Na<sub>2</sub>MgHgF<sub>6</sub> (sodium magnesium mercury fluoride) [#146], ordering with R3 symmetry, 100% of pairs unlike; PBEsol; mean atomic volume: 13.4 Å³ per atom
double perovskite NbCrSr<sub>2</sub>O<sub>6</sub>, spin-restricted; r²SCAN; mean atomic volume: 12.0 Å³ per atom
intermetallic La<sub>2</sub>Pt<sub>4</sub>GaAl<sub>3</sub> [#115]; HSE06; mean atomic volume: 19.4 Å³ per atom
intermetallic TiCo<sub>3</sub> [#166]; SevenNet-l3i5 (machine-learned potential); mean atomic volume: 11.7 Å³ per atom [experiment: TiCo3 (Pm-3m): volume = 11.38 Å³/atom (diffraction)]
Y<sub>3</sub>BiO<sub>6</sub> (yttrium bismuth oxide) [#148]; MACE-MPA-0 (machine-learned potential); mean atomic volume: 16.0 Å³ per atom
ScMnNS [P4/mmm]; PBEsol; mean atomic volume: 13.0 Å³ per atom
Pt<sub>3</sub>SnSb<sub>2</sub> (platinum tin antimonide) [#63]; HSE06; mean atomic volume: 20.4 Å³ per atom
Sr<sub>3</sub>Ga<sub>2</sub>As<sub>4</sub> (strontium gallium arsenide) [#12], +0.5% strain applied along the [010] axis; PET-OMAD-S (machine-learned potential); mean atomic volume: 25.7 Å³ per atom
MgTa<sub>2</sub>S<sub>4</sub> (magnesium tantalum sulfide) [#44], at a pressure of 4 GPa; HSE06; mean atomic volume: 17.4 Å³ per atom
La4Co3Zn [Pmm2]; PET-OMat-S (machine-learned potential) (remark: doubtful: it relaxed to a cell whose proportions differ from the given one's by over 8%); mean atomic volume: 23.7 Å³ per atom
CoRu7 [Fm-3m]; r2SCAN+rVV10; mean atomic volume: 13.1 Å³ per atom
Cs2LaYO4 [P2/m]; PBEsol; mean atomic volume: 19.3 Å³ per atom
KrF<sub>3</sub> [#14]; PET-MAD-S 1.6+D3(BJ) (machine-learned potential); mean atomic volume: 17.1 Å³ per atom
Cr<sub>2</sub>Te<sub>2</sub>BrI [#25], AFM stacking of FM (110) layers; r2SCAN+rVV10; mean atomic volume: 28.3 Å³ per atom
LuAgMo<sub>2</sub>O<sub>8</sub> (lutetium silver molybdenum oxide) [#164]; r2SCAN+SOC; mean atomic volume: 16.4 Å³ per atom
Ba3ZrTi2O9 [Pmm2]; PET-OMat-S+D3(BJ) (machine-learned potential); mean atomic volume: 13.8 Å³ per atom
In<sub>6</sub>WO<sub>12</sub> (indium tungsten oxide) [#148], (10-10)-plane biaxial strain: +1.6%; PBEsol; mean atomic volume: 12.5 Å³ per atom [experiment: unstrained In6WO12 (R-3): volume = 12.19 Å³/atom (diffraction)]
TiGe<sub>2</sub> (titanium germanide) [#180]; r²SCAN; mean atomic volume: 15.8 Å³ per atom [experiment: TiGe2 (Fddd): volume = 15.97 Å³/atom (diffraction)]
InSbSe<sub>2</sub>Te [#156]; LDA; mean atomic volume: 26.4 Å³ per atom
Mn6SiGeC2 [I-42m]; SevenNet-l3i5 (machine-learned potential); mean atomic volume: 11.0 Å³ per atom
Li<sub>2</sub>HfF<sub>6</sub> (lithium hafnium fluoride) [#149]; MS-B86bl; mean atomic volume: 12.5 Å³ per atom [experiment: Li2HfF6 (P-31m): volume = 11.06 Å³/atom (293 K, diffraction)]
Al<sub>2</sub>Cu<sub>2</sub>NiPtTa<sub>2</sub> [#115]; HSE06; mean atomic volume: 14.2 Å³ per atom
C6H2F4 [P21/c], at 8 GPa; r2SCAN+rVV10; mean atomic volume: 8.3 Å³ per atom [experiment: C6H2F4 (P21/c) at ambient pressure: volume = 11.81 Å³/atom (173 K, diffraction)]
yavapaiite-type SrGeP<sub>2</sub>O<sub>8</sub> [#12], (001)-plane biaxial strain: +2.4%; r²SCAN; mean atomic volume: 12.6 Å³ per atom [experiment: unstrained SrGeP2O8 (C2/c): volume = 12.17 Å³/atom (293 K, diffraction)]
chalcopyrite SnCdP<sub>2</sub>; PBEsol; mean atomic volume: 25.0 Å³ per atom
B<sub>4</sub>SbAsP<sub>2</sub> [#6]; MACE-MPA-0 (machine-learned potential); mean atomic volume: 13.9 Å³ per atom
WRu<sub>3</sub>CoSi<sub>5</sub> (tungsten ruthenium cobalt silicide) [#99], (001)-plane biaxial strain: +1.2%; r²SCAN; mean atomic volume: 12.5 Å³ per atom
BaPdAs (barium palladium arsenide) [#187]; AM05; mean atomic volume: 25.5 Å³ per atom
intermetallic RuSnPb [#46]; PET-OMat-S (machine-learned potential); mean atomic volume: 21.2 Å³ per atom
Al<sub>3</sub>In<sub>4</sub>N<sub>2</sub>Sb<sub>5</sub> [#160]; PBEsol; mean atomic volume: 26.3 Å³ per atom
CaAu<sub>2</sub>Si<sub>2</sub> (calcium gold silicide) [#139]; PBEsol; mean atomic volume: 18.7 Å³ per atom [experiment: volume = 18.70 Å³/atom (diffraction)]
Cs<sub>2</sub>InCl<sub>5</sub> (cesium indium chloride) [#123], -0.5% strain applied along the [100] axis; HSE06; mean atomic volume: 37.2 Å³ per atom